Simulation summary

Compound	Space group	Functional	Result	measured
PdSnSe4	C2/m	rev-vdW-DF2	G_VRH 19.37 GPa; Young's modulus (Voigt–Reuss–Hill average) 50.60 GPa; ν_H 0.306	-
AsIn4PSb2	P-4m2, #115	HISS+SOC	average volume per atom 30.2 Å³/atom	-
K2TeO4	I4/mmm	hybrid DFT (HSE06)	average volume per atom 14.9 Å³/atom	K2TeO4 (Pnma): volume 18.52 Å³/atom (diffraction)
NV2Zn	P6_3/mmc, #194	MACE-MPA-0 (machine-learned potential)	lowest zone-center optical phonon frequency (negative if imaginary) 84.34 cm-1	-